DFT results

| Compound | Space group | Case | Functional | Remark | Calculated band gap [eV] | measured |
|---|---|---|---|---|---|---|
| rhombohedral Al3BN6Sc2 | R3, rhombohedral | +3% (0001) biaxial strain, out-of-plane dimension fixed | LC-ωPBE | - | 9.49 | - |
| hexagonal manganese diphosphide | P6/mmm, hexagonal | - | HSE06 | not the ground state | 0.00 | - |
| hexagonal diamond silicon | - | - | PBEsol | - | 0.29 | band gap 1.2 eV (4-layer polytype, optical transmission) |
| SrY2S3 | P-3m1 | started as P-3m1 (form 1) | r2SCAN | - | 0.00 | - |
| triclinic HInO3Te | P-1, triclinic | - | PBEsol | - | 1.82 | - |
| monoclinic octachloronaphthalene | P2_1/c, monoclinic | - | HSE06+D3 | - | 3.08 | - |
| rhombohedral Ca4HgPb2 | R-3m, rhombohedral | - | HSE06 | doubtful: so small a gap may close between the k-points | 0.09 | - |
| monoclinic Au2La3Sn4 | C2/m, monoclinic | - | HSE06 | - | 0.00 | - |